Calculated properties

## LuYOsCu (space group F-43m)
GGA-PBEsol results
volume: 18.7 Å³ per atom

## rock-salt magnesium telluride, [111] axis strained uniaxially by +1%
PET-OMAD-S+D3(BJ) (machine-learned potential) results
volume: 24.6 Å³ per atom
experiment: unstrained MgTe (P63mc): volume 33.00 Å³/atom (diffraction)

## orthorhombic strontium zirconium trioxide (space group Pnma, #62), [010] axis strained uniaxially by -1.5%
rev-vdW-DF2 results
volume: 14.0 Å³ per atom
experiment: unstrained SrZrO3 (Pnma): volume 13.79 Å³/atom (diffraction)

## NbOF₂ (space group P4/mmm, #123)
SCAN results
volume: 16.4 Å³ per atom

## ferroelectric lithium metaniobate
r²SCAN results
volume: 10.6 Å³ per atom
experiment: volume 10.63 Å³/atom (293 K, diffraction)

## MoTaAs3 (space group C2/m), +1% uniaxial strain along [100]
GGA-PBE results
volume: 18.4 Å³ per atom

## SnWO5 (space group Cm)
GGA-PBEsol results
volume: 12.7 Å³ per atom

## SiC (carborundum) (space group P-6m2, #187)
PET-MAD-S 1.6 (machine-learned potential) results
volume: 8.7 Å³ per atom
experiment: SiC (24-layer polytype, R3m): volume 10.37 Å³/atom (diffraction)

## FeNiB₂ (space group Pmc2₁, #26), [100] axis strained uniaxially by -2.25%
GGA-PBE results
volume: 7.9 Å³ per atom

## VCl₃ (vanadium trichloride) (space group R-3, #148)
PBE+D3(BJ) results
volume: 21.9 Å³ per atom
experiment: volume 22.62 Å³/atom (diffraction)

## SnZn₃Hf₄O₁₂ (space group Im-3, #204), [110] axis strained uniaxially by +0.8%
GGA-PBEsol results
volume: 11.8 Å³ per atom

## In2GaAs3 (space group Imm2)
AM05 results
volume: 26.4 Å³ per atom